DFT results

We ran r²SCAN on the Hf5NbC6(131) surface (space group C2/m) and found that its work function φ is 3.76 eV. When the (103) surface of AcHf2N3 (space group Immm) is calculated with r²SCAN, the work function φ is 2.78 eV. We ran r²SCAN on Pr12Ni6Sb (space group Im-3) and found that its spectral width of the hyperbolic region is 0.00 eV, its chroma in the L*a*b* color space is 1, its lightness index L* is 77.2, its CIELAB a* is 0.00, its CIE b* is -1 and its minimum plasma frequency over polarization directions is 1.93 eV. We ran r²SCAN+rVV10 on the (112) surface of Na2InBi5 (space group I4/mmm) and found that its surface energy γ is 0.42 J m-2. When Mg2SnSiP4 (space group I-4) is calculated with r²SCAN, the D_calc is 2.90 g/cm³, the decomposition energy (negative if stable) is 4 meV atom⁻¹ and the E_coh is 3.58 eV atom⁻¹. We ran HSE on Bi2Ge2O7 (space group C2/m) and found that its computed Eg is 3.15 eV. When BeZnSn2As4 (space group I-42m) is calculated with HSE, the aa component of the lattice thermal conductivity tensor at 300 K (phonon Boltzmann equation, DFT-HSE06) is 22.47 W/mK, the HSE06 phonon thermal conductivity in the b direction at 300 K from Boltzmann transport theory is 22.47 W/mK, the κL along c at 300 K (HSE06, phonon BTE) is 18.19 W/mK, the MFP below which phonons contribute 50% of κ_lat at 300 K (HSE06, BTE) is 214.7 nm, the direction-averaged LTC in the isotopically pure limit at 300 K (phonon BTE at the HSE06 level) is 22.20 W/mK and the four-phonon scattering fraction for heat-carrying phonons at 300 K (BTE, HSE06) is 9.2 %. When MoNi8 (space group I4/mmm) is calculated with GGA-PBEsol, the total magnetic moment per atom is 0.00 μB/atom. When Ca2AlGe (space group Amm2) is calculated with r²SCAN, the total magnetic moment per atom is 0.00 μB/atom. When Y3SnSe2 (space group C2/c) (pair: Se Sn) is calculated with a learned potential, the energy cost of the most favorable two-atom site exchange from a machine learning interatomic potential, in cells relaxed by that potential and not by DFT is 0.36 eV and the machine-learned potential energy difference, lowest competing ordering minus the given structure, in cells relaxed by that potential and not by DFT (smallest cells, or any size if clearly below that structure) is 6 meV atom⁻¹. When HfCrSi (space group Pnma) is calculated with r²SCAN, the G-modulus is 97 GPa and the elastic modulus is 235 GPa. When CuZnAlTe3 (space group Cm) is calculated with r²SCAN+rVV10, the computed Eg is 1.26 eV. We ran r²SCAN on Mn3Si2Se6 (space group P-31c) and found that its bulk elastic modulus is 47 GPa. When VRh2 (space group Cmcm) is calculated with r²SCAN, the average volume per atom is 13.6 Å³/atom. We ran PBEsol, from the optical spectrum on HfTa3C4 (space group Cmmm) (wavelength: 633, thickness: 10) and found that its plasma frequency of the Drude term is 6.51 eV. We ran r²SCAN on Li3FeF6 (space group R-3) and found that its formation energy is -2.94 eV atom⁻¹. We ran r²SCAN on Ca(N3)2 (space group Fddd) and found that its largest principal value of the r2SCAN BTE lattice thermal conductivity tensor at 300 K is 2.82 W/mK and its ratio of polycrystalline to single-crystal lattice thermal conductivity for 50 nm grains at 300 K in r2SCAN is 83.9 %. We ran HSE06, on the structure from r²SCAN+U, of the electrons alone, at long wavelengths on ZrWO4 (space group P2/c) and found that its optical refractive index is 2.346 and its birefringence is 0.138. We ran HSE on NaAs (space group P212121) and found that its computed minimum direct band gap is 1.20 eV. We ran r²SCAN on La4AgTe3 (space group Pm-3m) and found that its G-modulus is 23 GPa and its elastic modulus is 61 GPa. When Cu2ZnSiTeSe3 (space group Cm) is calculated with r²SCAN+rVV10, the largest principal value of the r2SCAN BTE lattice thermal conductivity tensor at 300 K is 6.15 W/mK. When Ca3SnF2 (space group Pnma) is calculated with r²SCAN, the bulk elastic modulus is 46 GPa. We ran DFT (r²SCAN) on SrFeIrO6 (space group P312) (start: r²SCAN) and found that its r²SCAN bandgap before the G₀W₀ correction is 0.54 eV. When Na2Cu2HfS4 (space group C2/m) is calculated with the Wannier-Mott model (on r²SCAN's masses and permittivity), the excitonic binding energy EB from the Mott–Wannier model is 0.076 eV and the a_exc (Wannier-Mott) is 13.7 Å. We ran r²SCAN on Lu5Ni2Pb (space group I4/mcm) and found that its bulk elastic modulus is 68 GPa. We ran r²SCAN+rVV10 on the Hg4TeSe2S(001) surface (space group I-42m) and found that its surface energy γ is 0.25 J m-2. When the AlTi2O5(023) surface (space group Cmcm) is calculated with r²SCAN, the surface energy γ is 0.96 J m-2. We ran linear response in r²SCAN on Zr4CuGe (space group I422) and found that its electron-phonon coupling parameter λel-ph is 0.84. When orthorhombic MgSiN2 (space group Pna21) is calculated with r²SCAN, the total (electronic + ionic) dielectric constant is 8.3. In the lab, MgSiN2 (Pna21) shows a static permittivity of 9.5 (powder). We ran r²SCAN on the (11-26) surface of YIr3 (space group R-3m) and found that its surface energy γ is 2.15 J m-2. When ZrBe13 (space group Fm-3c) is calculated with r²SCAN, the D_calc is 2.77 g/cm³, the decomposition energy (negative if stable) is -31 meV atom⁻¹, the E_coh is 4.15 eV atom⁻¹ and the DOS(EF) is 0.19 per eV per atom. Experimentally, it has a density of 2.72 g/cm³ (cubic, theoretical density). We ran r²SCAN on CaMg4Zn (space group Pmma) and found that its spectral width of the hyperbolic region is 0.00 eV, its chroma in the L*a*b* color space is 1, its lightness index L* is 91, its CIELAB a* is -1, its CIE b* is 0.0 and its minimum plasma frequency over polarization directions is 3.78 eV.